First-principles data

## body-centered cubic Nb, +2% biaxial strain in the (001) plane, other dimensions held
DFT (PBEsol) results
density of states within about 0.2 eV of the Fermi level: 1.582 states/eV per atom
mean Fermi velocity: 5.392 10⁵ m/s
Drude plasma energy (mean over directions): 9.059 eV
Drude plasma energy (in the basal plane): 8.999 eV
Drude plasma energy (along c): 9.178 eV
resistivity times mean free path, ρλ (mean over directions): 3.952 10⁻¹⁶ Ω m²
experiment: unstrained Nb (Im-3m): plasma energy 7.91 eV (from infrared Drude fit, optical), plasma energy 7.21 eV (from infrared Drude fit, optical), product of resistivity and mean free path 3.7 10⁻¹⁶ Ω m² (the empirical constant of Goodman and Kuhn)

## Sc4PdAg (Cmmm)
DFT (PBEsol) results
remark: without LO-TO splitting
top optical phonon: 219 cm⁻¹

## V₂Mo₃ (R-3m)
DFT (PBEsol) results
resistivity at 300 K: 6.5 μΩ cm

## Ba₂SrNSb (P4/mmm)
HISS+SOC results
mean electron mass: 0.19 electron masses

## La₃AuIn₂ (P4/mmm)
DFT (PBEsol) results
resistivity times mean free path, ρλ (in the basal plane): 17.25 10⁻¹⁶ Ω m²
resistivity times mean free path, ρλ (along c): 13.76 10⁻¹⁶ Ω m²
Poisson's ratio (Hill average): 0.360
longitudinal speed of sound in a polycrystal: 3.138 km/s
transverse speed of sound in a polycrystal: 1.466 km/s
elastic Debye temperature: 161.6 K

## KNa2VO4 (I-42m), at 5 GPa
hybrid DFT (HSE06) results
remark: without LO-TO splitting
top optical phonon: 879 cm⁻¹

## SrCaPt₂Mg (Imm2), on the lattice of SrCaPt2Ga
DFT (r2SCAN) results
remark: without LO-TO splitting
top optical phonon: 334 cm⁻¹

## PbCd₃SeS₃ (Cm)
DFT (PBEsol) results
bulk modulus: 35 GPa

## Ba₂SiO₄ (I4/mmm)
PET-MAD-S 1.6 (machine-learned potential) results
volume: 14.0 Å³ per atom
experiment: Ba2SiO4 (Pnma): volume 15.84 Å³/atom (diffraction)

## CuSnS₃ (R-3), -1.5% uniaxial strain along [0001]
r2SCAN-L results
density of states within about 0.2 eV of the Fermi level: 0.741 states/eV per atom

## Mg3SnTe4 (R-3m)
DFT (r2SCAN) results
density: 5.212 g/cm³
mean distance to the nearest neighbour: 3.011 Å
lattice constant a: 4.284 Å
lattice constant c: 42.22 Å
mean distance from the Mg site to its 6 nearest neighbours: 2.995 Å

## Ga₄TeSeS₂ (Cm), +2% biaxial strain in the (100) plane, other dimensions held
r2SCAN+D3(BJ) results
lowest optical phonon at the zone centre (negative if imaginary): 60.13 cm⁻¹